Within DFT (r2SCAN), In4Te3 (space group Pnnm) is found to have a V/N of 33.2 Å^3/atom. Measurements on it find a volume of 31.62 Å³/atom (diffraction). GaBiTeO6 (space group P-31c) was studied in hybrid DFT (HSE06), where its V/N equals 12.8 Å^3/atom. BaOsB (space group Pmmn) was studied in vdW-DF3-opt2, where its V/N equals 25.6 Å^3/atom. Within DFT (r2SCAN), double perovskite CaBa2TeO6 is found to have a V/N of 14.9 Å^3/atom.